Crystal & Symmetry & Case & Theory & Remark & E$_{f}$ [eV/atom] & lab value \\
\hline
MgZnC2N4 & R-3m & - & LDA & doubtful: it includes the strain energy of another functional's geometry & -0.50 & - \\
In2Sb2Se3Te3 & Imm2 & - & PBEsol & doubtful: it relaxed to a cell whose proportions differ from the given one's by over 8% & -0.14 & - \\
tetragonal Ti$_{5}$Rh$_{3}$ & P4/mmm, no. 123 & - & r2SCAN & - & -0.70 & - \\
orthorhombic BaSrSn$_{4}$O$_{6}$ & Amm2, no. 38 & - & PBEsol & - & -1.90 & - \\
cubic Ir$_{7}$Al & Fm$\bar{3}$m, no. 225 & - & LAK & doubtful: it includes the strain energy of another functional's geometry & -0.24 & - \\
monoclinic HfTiO$_{4}$ & Pc, no. 7 & - & SevenNet-0 (machine-learned potential) & - & -3.32 & HfTiO4 (orthorhombic alpha-PbO2 type, disordered, Pbcn): formation enthalpy -2034 kJ/mol (powder, 298 K, oxide-melt solution calorimetry with tabulated oxide enthalpies) \\
rhombohedral Pb$_{3}$CdSnTe$_{5}$ & R3m, no. 160 & ordered R3m structure with 7% unlike-atom pairs & r2SCAN & - & -0.44 & - \\
orthorhombic La$_{3}$Ni$_{2}$Ge$_{2}$ & Immm, no. 71 & - & vdW-DF-cx & doubtful: it includes the strain energy of another functional's geometry & -0.67 & - \\
tetragonal HfNbZn$_{6}$ & P4/mmm, no. 123 & - & SevenNet-l3i5 (machine-learned potential) & - & -0.18 & - \\
orthorhombic C$_{2}$H$_{6}$IN & Pbca, no. 61 & - & LDA & doubtful: it includes the strain energy of another functional's geometry & -0.15 & - \\
HfZr3STe7 & P3m1 & - & rev-vdW-DF2 & - & -0.97 & - \\
orthorhombic Fe$_{5}$Pt$_{4}$Ni & Pmmm, no. 47 & - & AM05 & doubtful: it includes the strain energy of another functional's geometry & -0.17 & - \\